According to DFT-PBEsol, V3Ni (Pm-3n) (on the lattice of V3Ir) has a calculated band gap of 0.0 eV. When unstrained V3Ni (A15, Pm-3n) is measured, the band gap is 0 eV (a metal, no gap).
At the QSGW level, chlorine (Cl) (Cmce, no. 64) (+1.5% uniaxial strain along [100]) (remark: doubtful: the step to a band edge, which was taken from another method's bands, may not hold here) shows a calculated band gap of 7.5 eV.
At the HISS level, NiAg (Pmma, no. 51) shows a calculated band gap of 0.0 eV.
According to WC, Ga2Sb2NP3 (P3m1, no. 156) has a calculated band gap of 0.0 eV.
At the DFT-HSE06 level, silver copper sulfide (AgCuS) (Cmcm, no. 63) (-3% biaxial strain in the (001) plane, other dimensions held) shows a calculated band gap of 0.5 eV. In the lab, unstrained AgCuS (room-temperature orthorhombic (beta), Cmc21) shows a band gap of 0.9 eV (optical diffuse reflectance).
According to DFT-HSE06, copper (Cu) has a calculated band gap of 0.0 eV. Experimentally, it has a band gap of 0 eV (a metal, no gap).
According to DFT-HSE06, CdSnSTe (R3m) has a calculated band gap of 0.4 eV.
At the SCAN0 level, n-butane (C4H10) (-1.2% biaxial strain in the (001) plane) shows a calculated band gap of 9.5 eV.
According to DFT-r2SCAN, Sr7In3O2 (Cmmm) has a calculated band gap of 0.0 eV.
At the vdW-DF-cx level, Ti3Co7 (C2/m, no. 12) (at 5 GPa) shows a calculated band gap of 0.0 eV.
According to DFT (LDA), Mg2SnSiAs4 (I-4, no. 82) has a calculated band gap of 1.1 eV.
At the WC level, Ti2FeAuCo2Al2 (P-4m2) (remark: not the ground state) shows a calculated band gap of 0.0 eV.
At the DFT-HSE06 level, Mg2Cd3Se3Te2 (R3m) (-3% biaxial strain in the (10-10) plane) shows a calculated band gap of 1.1 eV.
According to evGW0@r2SCAN, Pb3SnHgSe5 (R3m, no. 160) has a calculated band gap of 0.5 eV.
According to r2SCANh, Mg2Hg4Se5S (P1) has a calculated band gap of 1.0 eV.
At the mTASK level, ZnTlN3O6 (R3, no. 146) (on the lattice of CdTlN3O6) shows a calculated band gap of 3.6 eV.